With GLLB-SC, we obtain for GaAl2P3 (Cm, #8) a calculated E_g^dir of 2.862 eV. With GGA-PBE, we obtain for BaCo3Pb6 (Cmcm, #63) a magnetic moment per atom of 0.00 Bohr magnetons per atom. Calculations on ZrAg5Sn2 (Pmm2) (-2% biaxial strain in the (100) plane) with GGA-PBEsol yield a cell volume per atom of 18.4 Å^3/atom. Calculations on an atomically thin sheet of MoS2 (-1.6% biaxial strain in its plane) with HSE yield a calculated E_g^dir of 2.559 eV. Calculations on ordered Sc0.5Al0.5BN2 (P-42m, #111) with MACE-MPA-0+D3(BJ) (machine-learned potential) yield a cell volume per atom of 8.8 Å^3/atom. With GFN1-xTB (tight binding), we obtain for WMoSe4 (P-3m1) a cell volume per atom of 19.3 Å^3/atom. Calculations on Sn4S5Se3 (Cm) (-1.5% biaxial strain in the (001) plane) with PBE0@PBE yield a calculated VBM–CBM gap of 1.86 eV. In experiments on unstrained SnS1.25Se0.75 (alloy, P-3m1), the optical gap is 1.71 eV (300 K, piezoreflectance). Calculations on CdSbS3 (C2/m) with optB88-vdW yield a cell volume per atom of 25.0 Å^3/atom. Calculations on Si4C3Ge (Cm) (+2.4% shear strain between [100] and [010]) with PET-OMat-S (machine-learned potential) yield a strain energy of 2.369 meV per atom and a shear component of the stress tensor of 2.425 GPa. Calculations on ordered Hf0.5Zr0.5O2 (P2_1/m, #11) (+1.6% biaxial strain in the (001) plane) with GGA-PBEsol yield an a-axis lattice constant of 5.236 angstrom, a unit-cell edge length b of 3.627 angstrom, a unit-cell edge length c of 7.049 angstrom, a crystallographic density D_x of 8.278 g/cc, an average nearest-neighbour interatomic distance of 2.057 angstrom and a min. Zr–1NN distance of 2.053 angstrom. Calculations on GeSiO4 (F-43m) with B3LYP yield a calculated VBM–CBM gap of 6.37 eV. Calculations on W3NbSi8 (P2/m, #10) with PET-OMAD-S (machine-learned potential) yield a polycrystalline shear modulus in the Voigt-Reuss-Hill approximation of 153.8 GPa, a VRH Young's modulus of 367.6 GPa, a Poisson's ratio ν_H in the Hill approximation of 0.195, a polycrystalline longitudinal sound velocity of 6.778 km/s, an isotropic aggregate V_S of 4.173 km/s and a Θ_D (elastic) of 574.1 K. Calculations on BaTiGe (P4/nmm, #129) (-0.8% biaxial strain in the (001) plane) with SevenNet-l3i5 (machine-learned potential) yield a cell volume per atom of 30.9 Å^3/atom. Calculations on NiCO3 (R-3c) (spins ferromagnetic) with WC yield a cell volume per atom of 8.7 Å^3/atom. In the lab, NiCO3 (R-3c) shows a volume of 9.05 Å³/atom (diffraction). Calculations on PbTiO2Te (I4mm) (at 20 GPa) with GGA-PBEsol yield a cell volume per atom of 14.6 Å^3/atom. With MACE-MPA-0 (machine-learned potential), we obtain for ordered Ba0.5Ca0.5SnO3 (P4/mmm, #123) a frequency of the lowest Γ-point optical mode (negative values denote imaginary frequencies) of -126.6 cm⁻¹.